formula; system; functional; computed smallest direct gap [eV]; experiment
c-boron nitride; -3% biaxial (110) strain at constant perpendicular cell length; HSE06@PBE; 10.47; BN (hexagonal (layered), P63/mmc): smallest direct gap 6.42 eV (film, 300 K, photocurrent excitation spectroscopy)